Computed values

At the r2SCAN level, Li₂MgGa₄Te₈ (P1, no. 1) shows a volume of 31 Å^3/atom. At the r2SCAN level, Na₃Li₄SrAg₂Mg₂Te₈ (C2/m, no. 12) shows a bulk elastic modulus of 29 GPa. At the r2SCAN+rVV10 level, Ba₂Ca₃Sb₃ (P6₃/mcm, no. 193) shows a density of 4.32 g/cm³, a signed distance to the hull of all other phases (positive above) of 84 meV per atom and an atomisation energy per atom of 3.58 eV per atom. According to r2SCAN, La₂₅Ti (P6₃/m, no. 176) has a density of 6.07 g/cm³, an atomisation energy per atom of 3.94 eV per atom and a density of states at the Fermi level of 1.17 per eV per atom. At the r2SCAN+rVV10 level, Li₂V₇Si₄S₁₆ (P1, no. 1) shows a G-modulus of 36 GPa and an E-modulus of 92 GPa. At the HSE06 level, Ca₁₀(O₂)(PO₄)₆ (P-3, no. 147) shows a magnetic moment of 0.0 μB/atom. According to HSE06, RbCr₃O₅ (P2₁/m, no. 11) has a calculated smallest valence-to-conduction band separation at the same k-point of 4.19 eV. Measurements on TaC0.90 (alloy, γ, Fm-3m) find a formation enthalpy of -132.8 kJ/mol, or -0.7244 eV/atom (298 K). According to r2SCAN, Ta10C9 (C2/m) has a formation enthalpy of -0.7 eV per atom. According to the study of a defect (r2SCAN, against HSE06's band edges), fluorine at an interstitial site (Fᵢ) in orthorhombic BeSiN₂ has an energy of formation of the defect with the Fermi energy at the gap centre, in the growth limit that favours it of 6.05 eV and an E_f(F_i) at EF = E_VBM + Eg/2 with μ_F at its elemental value of 1.76 eV. At the r2SCAN+U level, Ni₂Fe₃RhO₈ (C2/m, no. 12) shows a formation enthalpy of -1.5 eV per atom. At the r2SCAN level, Ta₂SnN (P-3m1, no. 164) shows a volume of 17 Å^3/atom. At the r2SCAN+D4 level, V₂W₂O₁₁ (R-3m, no. 166) shows a volume of 14 Å^3/atom. According to r2SCAN, the (211) surface of RaTaO3 (Pm-3m) has an E_vac − EF of 2.5 eV. According to r2SCAN+rVV10, the (0001) surface of Cs3Ba5Pt4Zn3C12P (P3m1) has a surface energy γ of 0.1 J/m². At the r2SCAN level, a neutral titanium vacancy (V_Ti) in TiO₂(B) (C2/m, no. 12) (at the Ti-rich extreme) shows an energy of formation of 13.0 eV. According to r2SCAN, TiFe5Si2 (R-3m) has a formation enthalpy of -0.3 eV per atom. According to r2SCAN+rVV10, a (0001)-oriented Y₄O₄NI surface (P-3m1, no. 164) has a surface energy γ of 0.4 J/m². At the PBEsol level, LiTa₂Ru₃ (P4/mmm, no. 123) shows a G-modulus of 95 GPa and an E-modulus of 247 GPa. According to r2SCAN, La₃CuSnSe₃ (Cc, no. 9) has a magnetic moment of 0.0 μB/atom. At the HSE06 level, AgCuMgSiTe₄ (I-4, no. 82) shows a volume of 30 Å^3/atom. At the r2SCAN+rVV10 level, CdBe₃Se₄ (P2₁, no. 4) shows a volume of 19 Å^3/atom. Measurements on CaMn2O4 (Pbcm) find a volume of 10.84 Å³/atom (280 K, diffraction). According to r2SCANh, CaMn₂O₄ (Fddd, no. 70) has a volume of 12 Å^3/atom. At the r2SCAN+rVV10 level, a (0001)-oriented HgSn(BO₃)₂ surface (R-3, no. 148) (remark: about 1.1 eV more on a face of like energy) shows an ionisation potential from a semi-local functional of 6.50 eV and a semilocal EA of 4.10 eV. According to r2SCAN, a (001)-oriented CsSc₂ThTe₂ surface (P4/mmm, no. 123) has an E_vac − EF of 2.0 eV.